Calculations on MoLuN3 (Cmcm) with DFT (PBEsol) (remark: doubtful) yield a mean electronic relative permittivity of 10.31, a mean lattice thermal conductivity at 300 K of 12.52 W/(m K), a mean lattice thermal conductivity at 300 K with a single isotope of each element of 12.65 W/(m K) and a long-wavelength refractive index (mean over directions) of 3.211.

Calculations on Y4HfZrN6 (C2/m) (-3.6% biaxial strain in the (001) plane, other dimensions held) with PET-MAD-S 1.6 (machine-learned potential) yield an energy relative to the unstrained cell of 50.43 meV/atom and a mean in-plane stress, positive in tension of -17.70 GPa.

Calculations on ZrS (P4/nmm) with hybrid DFT (HSE06) (remark: doubtful) yield a mean Fermi velocity of 5.099 10⁵ m/s.

With MACE-MPA-0 (machine-learned potential), we obtain for Rb3NaCuI5 (Imm2) a volume of 40.8 Å³ per atom.

With hybrid DFT (HSE06), we obtain for Pb3Sn2S4Se (R3m) (+0.8% biaxial strain in the (0001) plane) a calculated band gap of 0.29 eV.

Calculations on AlGa2N2As (P3m1) (with the lattice vectors of Ga2AlN2P) with hybrid DFT (HSE06) yield a density of states within about 0.2 eV of the Fermi level of 0.089 states/eV per atom.

Calculations on double perovskite TaLa2LiO6 with hybrid DFT (HSE06) yield a calculated smallest direct gap of 5.631 eV.

With RPA@r2SCAN, we obtain for ordered Ba0.5Sr0.5GeO3 (Fm-3m) a formation energy of -2.42 eV per atom.

With PBEsol+D3, we obtain for BSi2Sb (I-42d) (with the lattice vectors of BSi2As) a density of states within about 0.2 eV of the Fermi level of 0.090 states/eV per atom.

With PET-OMAD-S (machine-learned potential), we obtain for AlGa3La (I4mm) (remark: doubtful: it relaxed to a cell whose proportions differ from the given one's by over 8%) a volume of 20.0 Å³ per atom.

Calculations on Ga3RuCa2 (R-3m) with PET-OMat-S (machine-learned potential) yield a shear modulus (Hill average) of 38.52 GPa, a Young's modulus (Hill average) of 97.90 GPa, an elastic constant C11 of 111.3 GPa, an elastic constant C12 of 41.64 GPa, an elastic constant C13 of 49.84 GPa and an elastic constant C33 of 141.5 GPa.

Calculations on ordered AuInSe1.5S0.5 (Pm) with PET-MAD-S 1.6+D3(BJ) (machine-learned potential) yield a lowest optical phonon at the zone centre (negative if imaginary) of 28.97 cm⁻¹.

Calculations on MnFe2Ni (I4/mmm) (+1% biaxial strain in the (001) plane) with PET-OMat-S (machine-learned potential) yield a volume of 11.4 Å³ per atom.

With DFT-LDA, we obtain for ordered CuS0.5Te0.5 (I-42d) a density of states within about 0.2 eV of the Fermi level of 0.678 states/eV per atom.

With B1WC, we obtain for As2Se3 (P-3m1) (ε_biax = +1.6% in the (0001) plane) a calculated band gap of 0.89 eV. In the lab, unstrained As2Se3 (amorphous) shows an optical gap of 1.76 eV (Tauc plot).

With DFT (PBEsol), we obtain for Ruddlesden-Popper Sr3Fe2O6 (I4/mmm) (+4.5% shear strain between [001] and [110]) (remark: not the ground state) a magnetic moment of 0.76 μB per atom.

Calculations on Mg3AuN (Pm-3m) with DFT (r2SCAN) yield a formation energy of -0.66 eV per atom.

Calculations on InGaAsBi (P3m1) with hybrid DFT (HSE06) yield an elastic constant C44 of 21.50 GPa, a Poisson's ratio (Hill average) of 0.270, a longitudinal speed of sound in a polycrystal of 3.634 km/s, a transverse speed of sound in a polycrystal of 2.040 km/s and an elastic Debye temperature of 217.1 K.

Calculations on ZrGe2 (P6_222) with DFT (r2SCAN) yield a density of 7.229 g/cm³, a mean distance to the nearest neighbour of 2.784 Å, a lattice constant a of 5.154 Å, a lattice constant c of 7.083 Å and a mean distance from the Zr site to its 10 nearest neighbours of 2.905 Å.

With DFT (PBEsol), we obtain for chalcostibite CuSbS2 (+3% [100] uniaxial strain, lateral dimensions fixed) an energy relative to the unstrained cell of 6.046 meV/atom and a uniaxial stress, positive in tension of 3.143 GPa.

With CAM-B3LYP+SOC, we obtain for Na2GeTeO6 (R-3) (with the lattice vectors of Na2TiTeO6) a calculated band gap of 4.93 eV.

With DFT (PBEsol), we obtain for SrNiSi3 (Fmm2) a volume of 16.7 Å³ per atom.

With DFT (r2SCAN), we obtain for GaAl3AsBi3 (P3m1) (remark: without LO-TO splitting) a highest zone-center phonon of 341 cm⁻¹.

With DFT (PBEsol), we obtain for W3TiN4 (P-6m2) a volume of 9.8 Å³ per atom.

Calculations on Al2O3 (R3m) (-1.5% biaxial strain in the (0001) plane) with rigid-ion Morse (force field) yield an energy relative to the unstrained cell of 7.067 meV/atom and a mean in-plane stress, positive in tension of -8.843 GPa.

Calculations on CsAuAlF6 (C2) with hybrid DFT (HSE06) yield a density of states within about 0.2 eV of the Fermi level of 0.568 states/eV per atom.

With DFT-LDA, we obtain for AuSn2 (R-3m) a formation energy of -0.14 eV per atom. When AuSn2 (Pbca) is measured, the formation enthalpy is -42.5 kJ/mol (by solution calorimetry).

Calculations on K2NiF4-type Ca2SiO4 (+2% biaxial (100) strain at constant perpendicular cell length) with hybrid DFT (HSE06) yield a calculated band gap of 6.11 eV.

Calculations on AlAg2Cu (I4/mmm) with hybrid DFT (HSE06) (remark: doubtful: it relaxed to a cell whose proportions differ from the given one's by over 8%) yield a density of states within about 0.2 eV of the Fermi level of 0.232 states/eV per atom, a mean Fermi velocity of 14.97 10⁵ m/s, a shear modulus (Hill average) of 26.69 GPa, a Young's modulus (Hill average) of 73.86 GPa, an elastic constant C11 of 136.6 GPa and an elastic constant C12 of 80.98 GPa.

With DFT (r2SCAN), we obtain for As2GeO5 (Cmc21) a static dielectric constant of 8.6.

Calculations on InCrAu2O4 (C2/m) with PBEsol+DMFT (remark: not the ground state) yield a largest lasting moment of a d shell in the paramagnet of 2.951 μB and a largest instantaneous moment of a d shell of 3.083 μB.

With MS1, we obtain for LaRh2AsP (I4mm) a density of states within about 0.2 eV of the Fermi level of 0.622 states/eV per atom.